MgLuAlO₄ in No. 160 by HSE06 -> volume 11.5 Å³/atom
Hf2Ag7Au in Amm2 by LDA -> volume 17.0 Å³/atom
YRh₂GaSi in No. 129 by PBEsol -> volume 16.6 Å³/atom
Ag3Al2GaS6 in P31m by vdW-DF3-opt2 -> volume 18.5 Å³/atom
copper tungsten selenide in No. 111 by LDA -> volume 22.5 Å³/atom
UNI in No. 129 by SevenNet-l3i5 (machine-learned potential) -> volume 26.0 Å³/atom; vs measured: volume 24.43 Å³/atom (diffraction)
Na₈Mo₂N₄S₃O in No. 1 by PBEsol -> volume 18.9 Å³/atom
YBi₃C₆N₁₂ in No. 146 by PBEsol -> volume 17.3 Å³/atom
W2Al5 in P4/mbm by r2SCAN -> volume 16.2 Å³/atom
Fe₅Al₃ in No. 65 by EAM (force field) -> volume 12.9 Å³/atom
GaB3N4 in P-43m by MACE-MPA-0+D3(BJ) (machine-learned potential) -> volume 7.1 Å³/atom
P₄SeS₅ in No. 1 by PET-OMat-S+D3(BJ) (machine-learned potential) -> volume 22.1 Å³/atom
LaSb₂O₄I in No. 123 by r2SCAN -> volume 18.4 Å³/atom
Sc₄P₂SeS in No. 15 by PET-OMAD-S (machine-learned potential) -> volume 18.2 Å³/atom
YIn₂GaAl₃N₇ in No. 8 by r2SCAN -> volume 12.9 Å³/atom
Sc₂ZnN in No. 63 by PBEsol -> volume 14.7 Å³/atom
MgPt₂Ga in No. 69 by r2SCAN+rVV10 -> volume 14.8 Å³/atom
RbBr₂Cl in No. 8 by PBEsol (remark: doubtful) -> volume 40.3 Å³/atom
Ta3NbCo4P4 in Pm by PBEsol -> volume 12.4 Å³/atom
TaIrNiZn in No. 119 by PBEsol -> volume 13.7 Å³/atom
V₃Mo₂Cr₄ in No. 164 by PBEsol -> volume 12.6 Å³/atom
Ni₆Mn₅Fe in No. 12 by r2SCAN (remark: doubtful: it relaxed to a cell whose proportions differ from the given one's by over 8%) -> volume 12.4 Å³/atom
SrPt₃Ga₂ in No. 191 by AM05 -> volume 18.0 Å³/atom
AgAu₃Hg₄SeS₃ in No. 1 by PBEsol -> volume 24.1 Å³/atom
CuAgAu₂In₂Al₂Te₈ in No. 5 by PET-OMAD-S (machine-learned potential) -> volume 30.5 Å³/atom
AlInSi₂S₆ in No. 149 by rev-vdW-DF2 -> volume 20.7 Å³/atom
strontium yttrium tantalate in No. 14 by r2SCAN+D3(BJ)-ATM -> volume 14.0 Å³/atom; vs measured: volume 14.04 Å³/atom (293 K, diffraction)
PrIrGe in No. 62 by PET-OMat-S (machine-learned potential) -> volume 20.5 Å³/atom
SnGe₂Te₃ in No. 156 by rVV10 -> volume 31.0 Å³/atom
NiAg2Cu3Ir in Cm by r2SCAN -> volume 13.4 Å³/atom
Pd₃PtP₂Te₆ in No. 164 by MACE-MPA-0 (machine-learned potential) -> volume 24.2 Å³/atom
Cs2NiPo2 in Immm by PET-MAD-S 1.6 (machine-learned potential) -> volume 39.3 Å³/atom